Computed values

| Formula | Space group | System | Method | Remark | Theoretical Eg [eV] | observed |
|---|---|---|---|---|---|---|
| cubic perovskite potassium metatantalate | - | -1.5% uniaxial strain along [111] | GW (G0W0@PBE) | - | 3.3 | KTaO3 (Pm-3m): band gap = 3.5 eV (n-type) |
| cubic calcium dichloride | Fm-3m | - | HSE06@PBE | - | 6.4 | CaCl2 (Pnnm): band gap = 10.5 eV (single crystal, XPS and quantum yield) |
| cubic CsRbAgInBr6 | F-43m | - | GGA-PBE | doubtful: so small a gap may close between the k-points | 0.0 | - |
| trigonal SnSi2Ge3 | P3m1 | +3% biaxial strain in the (0001) plane, other dimensions held | GGA-PBEsol | - | 0.0 | - |
| cubic Ca2TiSnO6 | Fm-3m | on the lattice of Sr2TiSnO6 | GGA-PBEsol | - | 3.2 | - |
| orthorhombic ordered Ge0.5Si0.5O2 | Cmmm | +2% uniaxial strain along [100], other dimensions held | HSE06@PBE | - | 4.4 | - |
| trigonal InGaAlN3 | P3m1 | at 1.5 GPa | HSE06@PBE | - | 1.9 | - |
| tetragonal KNaFeF4 | I4mm | at 12 GPa | r²SCAN | - | 1.3 | - |
| tetragonal LaYAl2O6 | P4/mmm | - | HSE06@PBE | - | 4.9 | - |
| Cs3PBr6 | Fm-3m | - | GGA-PBE | - | 2.6 | - |
| trigonal PdMoTe4 | P-3m1 | - | LDA (VWN) | - | 0.0 | - |
| rhombohedral ordered Sb1.5P2As0.5Ga | R3m | - | DFT-LDA | - | 0.0 | - |
| cubic ordered Ga0.75Al0.25N | P-43m | -0.5% uniaxial strain along [111] | DFT-LDA | - | 2.5 | Ga0.75Al0.25N (alloy, P63mc): band gap = 3.95 eV (film, 106 nm, 300 K, spectroscopic ellipsometry) |
| monoclinic HfSi2GeO8 | Pm | - | HSE | - | 5.5 | - |
| rhombohedral zinc tin trioxide | R32 | - | DFT-LDA | - | 1.1 | ZnSnO3 (phase not stated): band gap = 3.5 eV (1e+20 carriers per cm³) |
| orthorhombic Mn3AuZn2 | Cmmm | -1.6% uniaxial strain along [001] | GGA-PBEsol | - | 0.0 | - |
| alpha-lithium aluminium oxide | - | +2.4% biaxial strain in the (0001) plane | GW (G0W0@PBEsol) | - | 8.5 | - |
| InGa3P4 | R3m | +2.4% biaxial strain in the (11-20) plane | HSE | - | 1.6 | - |
| trigonal WHfSTe3 | P3m1 | - | HSEsol | - | 0.0 | - |
| trigonal ordered CdS0.875Se0.125 | P3m1 | - | GLLB-SC | - | 1.7 | - |
| orthorhombic Cd2BeS2Se | Imm2 | - | HSE06@PBE | - | 2.6 | - |
| ordered WS0.5Se1.5 | - | sheet | HSE06@PBE | - | 2.1 | - |
| orthorhombic HgSiN2 | Pna21 | at 2.5 GPa | HSE06@PBE | - | 1.6 | - |
| monoclinic TaMo5 | P2/m | +3% uniaxial strain along [010], other dimensions held | DFT-LDA | - | 0.0 | - |